DFT results

PET-OMAD-S (machine-learned potential) gives Ge substituting for V in A15 V3Au (Pm-3n) (1 in 24) a substitution energy of -0.05 eV.
SevenNet-0+D3(BJ) (machine-learned potential) gives a 2D form of Sb6Se2Te7 (#8) (layer count 2) a cleavage energy of 0.43 J/m2.
r²SCAN+rVV10 predicts that NiRu4 (#71) has a density of states within about 0.2 eV of the Fermi level of 0.906 states/eV per atom.
DD-RSH-CAM gives Ta2O5 (Pmmn) a calculated widest gap near the Fermi level of 4.995 eV and a calculated gap between filled and empty levels of 4.995 eV. Experimentally, Ta2O5 (phase not stated) has a band gap of 4.2 eV (300 K).
PBEsol predicts that the Ga_{Sb} defect in La3Sb (#221) (on 1 of 8 sublattice sites) has a substitution energy of 1.63 eV.
PET-OMat-S+D3(BJ) (machine-learned potential) predicts that the neutral Ga_{In} defect (site 1 of 5) in Ga3In5Se4Te4 (#8) (vs. pure elements, 48 atoms/cell) has a defect formation energy of 0.13 eV.
HSE06 predicts that Al3RuTa2 (#194) (remark: doubtful: it includes the strain energy of another functional's geometry) has an energy of formation of -0.54 eV/atom.
r2SCAN predicts that TiWPt2Al4 (Pmm2) has a lattice constant a of 3.863 Å, a lattice constant b of 4.017 Å and a lattice constant c of 7.812 Å.
LDA gives the Pt_{Ga} defect in wolframite-type gallium tantalate (on 1 of 4 sublattice sites) (remark: doubtful: the moment doesn't fit the electron count, so bands are partly filled on this k-mesh) a calculated widest gap near the Fermi level of 1.290 eV and a calculated gap between filled and empty levels of 0.000 eV. Experimentally, undoped GaTaO4 (P2/c) has a band gap of 4.61 eV (powder, diffuse reflectance).
WC gives the (110) surface of MgMnF4 (C2/c) (9.2 Å film) a largest spin moment on one atom of 4.663 μB.
HSE06+D3 gives Pt3S8Sn (#10) a calculated smallest direct gap of 2.157 eV.
r²SCAN+D3(BJ) gives Mo (Im-3m) a density of states within about 0.4 eV of the Fermi level of 0.615 states/eV per atom.
HSE06 gives the Zr_{Nb} defect in AuNb6Rh (#200) (on 1 of 24 sublattice sites) a substitution energy of -0.22 eV.
HSE06 predicts that FrLi3S2 (#164) has a calculated band gap of 3.56 eV.
r²SCAN+rVV10 gives the neutral V_{Mg} defect (next to 2 Ga and 10 Mg) in CrGaMg14 (#187) (supercell of 32 atoms) a density of states within about 0.4 eV of the Fermi level of 0.371 states/eV per atom, a spin polarisation near the Fermi level of -4.96 % and a largest spin moment on one atom of 4.209 μB.
LDA predicts that a neutral Ca vacancy in CaC6 (P63/mmc) (42-atom cell) has a density of states within about 0.4 eV of the Fermi level of 0.209 states/eV per atom.
r²SCAN+rVV10+SOC predicts that the (100) surface of CSb2Sc2Y2 (#139) (d_slab = 11.1 Å) has a work function of 3.37 eV.
r²SCAN+D3(BJ) predicts that the neutral V_{Zr} defect (next to 6 Te) in Se2Te4Zr3 (#164) (supercell of 36 atoms) has a density of states within about 0.4 eV of the Fermi level of 0.351 states/eV per atom.
r²SCAN+rVV10 predicts that the (11-20) surface of ilmenite-type nickel titanate (d_slab = 5.0 Å) (remark: not the ground state) has an ionization energy of 6.42 eV.
r2SCAN predicts that P substituting for Bi (site 2 of 2) in La6As2SbBi3 (P-1) (1 in 9) has a density of states within about 0.4 eV of the Fermi level of 0.135 states/eV per atom.
r²SCAN+D3(BJ) gives a sheet of Sn3Ge2S2Se8 (Cm) (1 layer) (remark: doubtful) an ionization energy of 6.18 eV.
HSE06 predicts that the (10-10) surface of GdPdSb (P63mc) (7.9 Å film) (remark: doubtful: it includes the strain energy of another functional's geometry) has a surface energy of 1.23 J/m2.
PET-OMAD-S (machine-learned potential) gives the neutral Mo_{Se} defect in a sheet of Mo2SeTe3 (vs. pure elements, 36 atoms/cell) a defect formation energy of 4.41 eV.
PBEsol predicts that the Hg_{Cd} defect in wurtzite-stannite copper cadmium germanium sulfide (#31) (on 1 of 4 sublattice sites) has a substitution energy of 0.86 eV.
LDA predicts that a neutral As vacancy (site 5 of 5) in Ga3Al3PAs5 (Pm) (24-atom cell, from the pure elements) (remark: doubtful: it includes the strain energy of another functional's geometry) has a defect formation energy of 3.37 eV.
r2SCAN predicts that the neutral V_{Fe} defect (6-fold site) in Co2Fe (#160) (supercell of 24 atoms) has a density of states within about 0.4 eV of the Fermi level of 0.760 states/eV per atom, a spin polarisation near the Fermi level of -67.18 %, a net spin moment of the cell of 48.23 μB and a largest spin moment on one atom of 3.065 μB.
r²SCAN+rVV10 gives magnesium telluride (#225) an onset of strong absorption (10 per μm) of 3.017 eV, a reflectance at 589 nm of 26.27 %, a refractive index at 589 nm of 3.103, an extinction coefficient at 589 nm of 0.000, a refractive index at 193 nm of 1.744 and an extinction coefficient at 193 nm of 2.742.
HSE06 predicts that the (110) surface of Sc5SnBi4 (I4/m) (13.2 Å film) (remark: doubtful: it includes the strain energy of another functional's geometry) has a surface energy of 0.82 J/m2.
PBEsol gives InPd2SnSr (#129) (remark: without LO-TO splitting) a top optical phonon of 192 cm-1.
PET-OMat-S (machine-learned potential) gives Co2Ni3 (#166) (remark: without LO-TO splitting) a top optical phonon of 285 cm-1.
HSE06 gives the (100) surface of Co5Ni2Rh (#59) (d_slab = 4.0 Å) (remark: doubtful: it includes the strain energy of another functional's geometry) a surface energy of 1.68 J/m2.
r2SCAN predicts that iron(II,III) sulfide (#12) has a volume of 14.0 Å³/atom. As measured, Fe3S4 (R-3m) has a volume of 17.13 Å³/atom (diffraction).